{"compound": "sodium chromium oxide", "space_group": "C2/m", "method": "DFT (r2SCAN)", "maximum local spin moment [Bohr magnetons]": 2.815}
{"compound": "Zn3MgO4", "space_group": "P3m1", "system": "biaxially strained by -0.8% in the (0001) plane", "method": "PBEsol+D3", "calculated smallest direct gap [eV]": 1.304, "observed": "Mg0.25Zn0.75O (alloy, wurtzite, P63mc): band gap 3.8 eV (film, 300 K, optical absorption)"}
{"compound": "Ge5Si", "space_group": "Imm2", "system": "uniaxially strained by -3% along [100], zero transverse strain", "method": "PET-MAD-S 1.6 (machine-learned potential)", "strain energy [meV atom⁻¹]": 8.623, "applied uniaxial stress (σ > 0 for tension) [GPa]": -4.258}
{"compound": "ScInO3", "space_group": "R3c", "system": "at 6 GPa", "method": "DFT (PBEsol)", "V/N [Å^3/atom]": 11.8}
{"compound": "LuYO3", "space_group": "P3m1", "system": "under uniaxial strain of +1.6% in the [0001] direction", "method": "GW (G₀W₀@PBE)", "remark": "doubtful: the result may have an error that comes from the set-up or the analysis", "calculated smallest direct gap [eV]": 4.408}
{"compound": "MgZnO2", "space_group": "P3m1", "method": "MACE-MPA-0 (machine-learned potential)", "V/N [Å^3/atom]": 12.3}
{"compound": "zinc(II) selenide", "space_group": "P6_3mc", "system": "at the lattice parameters of ZnS", "method": "PBE0@PBE", "calculated smallest direct gap [eV]": 3.909, "observed": "unstrained ZnSe (cubic, F-43m): band gap 2.8 eV"}
{"compound": "Zn2MgS3", "space_group": "Cc", "system": "applied [001]–[010] shear of +3.6%", "method": "SevenNet-l3i5 (machine-learned potential)", "strain energy [meV atom⁻¹]": 2.486, "σ_shear [GPa]": 1.045}
{"compound": "CuMnSSe", "system": "sheet", "method": "DFT (PBEsol)", "remark": "not the ground state", "calculated E_gap [eV]": 0.00}
{"compound": "Al2PAs", "space_group": "R3m", "system": "+1.5% biaxial strain in the (0001) plane", "method": "PET-MAD-S 1.6 (machine-learned potential)", "V/N [Å^3/atom]": 22.2}
{"compound": "ZrSi5C6", "space_group": "P3m1", "method": "DFT (PBE)", "ΔEf [eV atom⁻¹]": -0.15}
{"compound": "SnIn3Cu2Au2", "space_group": "Pmm2", "system": "biaxially strained by +0.5% in the (001) plane", "method": "SevenNet-0 (machine-learned potential)", "V/N [Å^3/atom]": 20.2}
{"compound": "rhenium(VI) oxide", "space_group": "P6_322", "method": "DFT (PBEsol)", "electronic density of states near the Fermi level (within about 0.2 eV) [states/eV per atom]": 0.215}
{"compound": "Ni2Co2RuSi10", "space_group": "R-3m", "system": "biaxially strained by -2% in the (0001) plane", "method": "DFT (PBEsol)", "electronic density of states near the Fermi level (within about 0.4 eV) [states/eV per atom]": 0.243, "strain energy [meV atom⁻¹]": 11.93, "half-trace of the in-plane stress tensor (compression negative) [GPa]": -7.366}
{"compound": "ZnSnS2", "space_group": "Pm", "method": "DFT (PBEsol)", "V/N [Å^3/atom]": 22.8}
{"compound": "ringwoodite (dimagnesium silicate)", "system": "under uniaxial strain of +1% in the [001] direction", "method": "rigid-ion Morse (force field)", "V/N [Å^3/atom]": 9.7, "observed": "unstrained Mg2SiO4 (Fd-3m): volume 9.36 Å³/atom (diffraction)"}
{"compound": "VGaCs4As4", "space_group": "I222", "system": "biaxially strained by -3.6% in the (010) plane", "method": "DFT (PBEsol)", "first-shell As bond distance (max.) [Å]": 2.475, "strain component in the direction normal to (010) [%]": 4.461}
{"compound": "Al7As4Sb3", "space_group": "R3m", "system": "(0001)-plane biaxial strain: -4.5%, cell clamped out of plane", "method": "DFT (PBE)", "mean nearest-neighbour distance [Å]": 2.476, "distance from aluminum to the closest atom in its first coordination shell [Å]": 2.437, "first-shell Al bond distance (max.) [Å]": 2.630}
{"compound": "Fe2LuSi3", "space_group": "I4/mmm", "method": "DFT (PBE)", "ΔEf [eV atom⁻¹]": -0.48}
{"compound": "TiZrSn2O6", "space_group": "P4/mmm", "method": "LDA+U", "electron effective mass [m0]": 0.25}
{"compound": "InSc2YN4", "space_group": "P4mm", "method": "DFT (r2SCAN)", "calculated smallest direct gap [eV]": 0.804}
{"compound": "Zr2Hf5N7", "space_group": "C2/m", "system": "P = 9 GPa", "method": "DFT (LDA)", "electronic density of states near the Fermi level (within about 0.4 eV) [states/eV per atom]": 0.297}
{"compound": "Co6NbTi", "space_group": "P4/mmm", "system": "under uniaxial strain of -1% in the [001] direction", "method": "DFT (PBE)", "calculated E_gap [eV]": 0.00}
{"compound": "α-PbSnF4", "space_group": "P4/nmm", "method": "HSE06@PBE", "calculated smallest direct gap [eV]": 4.255, "observed": "PbSnF4 (fluorite, Fm-3m): band gap 3.5 eV (quenched to room temperature)"}